Calculated properties

When GaAlBAs3 (Cm) is calculated with r²SCAN, the hole effective mass (harmonic mean over directions) is 0.194 m_0, the Hill shear modulus is 60.64 GPa, the Hill Young's modulus E_H is 148.0 GPa, the Voigt-Reuss-Hill Poisson ratio ν_VRH is 0.220 and the Vickers hardness predicted by an empirical model is 9.157 GPa.
When monoclinic Hf2CrSi2 (C2/m, #12) (spins alternating (010) planes) is calculated with r²SCAN, the electronic DOS in a window of about ±0.4 eV centered on the Fermi energy is 0.512 states/eV per atom, the largest local spin magnetic moment μ_spin is 2.386 μ_B and the energy referenced to the state obtained from a ferromagnetic (FM) initial guess is -10.41 meV per Cr atom.
When rhombohedral MoAgCl6 (R-3, #148) (-1% uniaxial strain along [1-100]) is calculated with GGA-PBEsol, the volume per atom is 22.5 Å^3/atom.
We ran GGA-PBEsol on monoclinic Zr4RuSi4 (C2/m, #12) and found that its volume per atom is 16.8 Å^3/atom.
We ran GGA-PBEsol on orthorhombic PdCoNi6 (Pmm2, #25) and found that its total magnetic moment per atom is 0.74 Bohr magnetons per atom.
We ran MACE-MPA-0 (machine-learned potential) on Hf5Fe4Ge (P4/mmm) (remark: without LO-TO splitting) and found that its highest optical phonon frequency at Γ is 233 cm⁻¹.
When C30H36Br2N2O4 (P-1) is measured, a = 4.681, b = 8.334, c = 18.206 Å (153 K, X-ray diffraction, on the paper's own axes). We ran r2SCAN+D3(BJ) on triclinic C30H36Br2N2O4 (P-1, #2) (remark: doubtful: two programs disagree under rVV10) and found that its cell length a is 4.590 Å.
We ran r²SCAN on trigonal Ba3HfMn2O9 (P3m1, #156) and found that its total magnetic moment per atom is 0.00 Bohr magnetons per atom.